Compound	Symmetry	System	Theory	Remark	Result	experiment
Cd2AsBr	P3m1	-	PBE+D3(BJ)	-	lowest optical-branch frequency at the BZ center (negative for an imaginary mode) 27.37 cm-1	-
α-Sn	-	at 2 GPa	PET-OMAD-S (machine-learned potential)	-	atomic volume 33.2 Å^3/atom	Sn (Fd-3m) at ambient pressure: volume = 34.19 Å³/atom (diffraction)
MoCo2	Fd-3m	-0.75% uniaxial strain along [001]	DFT-PBEsol	-	atomic volume 11.7 Å^3/atom	-
Hf2GeSiS2	P-4m2	-	DFT-PBEsol	without LO-TO splitting	highest Γ-point phonon frequency 329 cm-1	-
ScYAl2O6	P4/mmm	-	MACE-MPA-0 (machine-learned potential)	-	C44 103.1 GPa	-
Ti2CdPb	Pmmm	(001)-plane biaxial strain: -0.75%	DFT-PBEsol	-	atomic volume 18.8 Å^3/atom	-
TiTaCN	P4/mmm	-	AM05	-	density of states within about 0.2 eV of the Fermi energy 0.365 states/eV per atom; average Fermi velocity 7.622 10⁵ m/s	-
AuAgGa6	R-3m	-	DFT-PBE	-	atomic volume 19.5 Å^3/atom	-
CrMnP2S6	C2	(001)-plane biaxial strain: +1.5%	rev-vdW-DF2	-	longest P bond length in the first coordination shell 2.197 angstrom; lattice strain perpendicular to the (001) planes -0.806 %	-
ordered CdS0.5Se0.5	P-6m2	(0001)-plane biaxial strain: +2.4%	DFT-r2SCAN	-	lowest optical-branch frequency at the BZ center (negative for an imaginary mode) 47.99 cm-1	-
PtS2	P-3m1	(0001)-plane biaxial strain: -1%	PBE+D3(BJ)	-	lattice strain perpendicular to the (0001) planes 1.786 %	-
Li2CaV2O7	Cmcm	-	PBE+U	-	largest atomic spin magnetic moment 0.000 μ_B	-
NbMo3S8	P-6m2	(0001)-plane biaxial strain: -1.5%	DFT (LDA)	-	density of states within about 0.4 eV of the Fermi energy 0.189 states/eV per atom	-
ordered Mg0.5Zn0.5S0.5Se0.5	Pmm2	uniaxial [001] strain of +1%	DFT-PBE	-	longest Mg bond length in the first coordination shell 2.567 angstrom; mean transverse normal strain -0.377 %	-
Al2SiO5	Cmcm	-	DFT-PBEsol	-	atomic volume 9.3 Å^3/atom	Al2SiO5 (P-1): volume = 9.19 Å³/atom (diffraction)
Nb2O5	P2/m	-3% [010] uniaxial strain, lateral dimensions fixed	GLLB-SC	-	calculated direct band gap 4.718 eV	unstrained Nb2O5 (orthorhombic, Pbam): band gap = 3.5 eV